WC-type MoN by PET-OMAD-S (machine-learned potential) → atomic volume 9.9 A^3/atom [measured: MoN (P63mc): volume = 10.01 Å³/atom (diffraction)]
GeN2Zr (P4/mmm) by DFT-r2SCAN → atomic volume 12.1 A^3/atom
CdHfNa2O4 (I-4m2), P = 3 GPa by PET-OMat-S (machine-learned potential) → atomic volume 12.5 A^3/atom
GeSi (Pmm2) by DFT-r2SCAN → atomic volume 21.4 A^3/atom
C2Ge2PbSi3 (Cmm2) by DFT-r2SCAN → atomic volume 16.9 A^3/atom
PW (P-6m2), P = 10 GPa by PET-OMat-S (machine-learned potential) → atomic volume 14.0 A^3/atom [measured: PW (Pnma) at ambient pressure: volume = 14.39 Å³/atom (diffraction)]
GeBi2Se2Te2 (I-4m2), at 2 GPa by PET-OMat-S (machine-learned potential) → atomic volume 30.3 A^3/atom
NbRuRhCo (Pmmm), +4.5% biaxial strain in the (001) plane by PET-OMat-S (machine-learned potential) → atomic volume 14.6 A^3/atom
MoSe6Te2W3 (Pmm2) by PBE+D3(BJ) → atomic volume 20.9 A^3/atom
trigonal Se (P3121), ε_biax = +3% in the (0001) plane by r2SCAN+D3(BJ) → atomic volume 28.4 A^3/atom [measured: unstrained Se (P3221): volume = 27.10 Å³/atom (diffraction)]
CoNi2RuSi8 (Cmmm) by GFN1-xTB (tight binding) → atomic volume 14.8 A^3/atom
AuInO (Cmme), P = 9 GPa by MACE-MPA-0 (machine-learned potential) → atomic volume 17.6 A^3/atom
CaHf2O6Sr (Fm-3m) by DFT-PBEsol → atomic volume 13.6 A^3/atom
GePd6Si5 (P4mm) by SevenNet-l3i5 (machine-learned potential) → atomic volume 15.0 A^3/atom
H4Pt (I41md), ε_biax = +1% in the (001) plane by DFT-PBEsol → atomic volume 7.8 A^3/atom
F3LiMn (R-3), ε_biax = -0.5% in the (11-20) plane by DFT-PBEsol → atomic volume 10.9 A^3/atom
NiPtRu2 (P2/m) by DFT-PBE → atomic volume 13.6 A^3/atom
GeSi3 (R3m), at 3 GPa by Tersoff (force field) → atomic volume 20.0 A^3/atom
Co3Ir (P-6m2) by DFT-PBEsol → atomic volume 11.6 A^3/atom
PrLaMn4Si4 (P4/mmm) by DFT-PBE → atomic volume 16.9 A^3/atom
Mg4O5Zn (R-3m), ε_biax = -1.5% in the (10-10) plane by rigid-ion Morse (force field) → atomic volume 9.2 A^3/atom
Ag2AuSn (P-6m2) by DFT-PBEsol → atomic volume 21.1 A^3/atom
Hf4N5Zr (I4/m) by DFT-r2SCAN → atomic volume 11.6 A^3/atom
CaCO3 (Pnma), +0.8% biaxial strain in the (001) plane by DFT-PBE → atomic volume 13.0 A^3/atom [measured: unstrained CaCO3 (Pnma): volume = 11.35 Å³/atom (diffraction)]
CuPt-ordered AsGa2Sb by DFT-PBE → atomic volume 27.0 A^3/atom
AsClFeZn (Cm) by PBE+D3(BJ) → atomic volume 22.2 A^3/atom
N2TiW (Pmm2) by PET-MAD-S 1.6 (machine-learned potential) → atomic volume 9.9 A^3/atom
cubic GaN, uniaxial [111] strain of +1.5% by r2SCAN+D3(BJ) → atomic volume 11.7 A^3/atom [measured: unstrained GaN (P63mc): volume = 11.52 Å³/atom (diffraction)]
PtHg3Se3Te (P4/mmm) by DFT-PBEsol → atomic volume 22.4 A^3/atom
Au2SnTe3 (Imm2) by PET-MAD-S 1.6 (machine-learned potential) → atomic volume 32.6 A^3/atom
Co3O6Pd2Pt (C2/m), ε_biax = +0.75% in the (010) plane by PET-OMAD-S (machine-learned potential) → atomic volume 10.2 A^3/atom
Ti3HfCN3 (Amm2), +2.25% biaxial strain in the (100) plane by GFN1-xTB (tight binding) → atomic volume 10.0 A^3/atom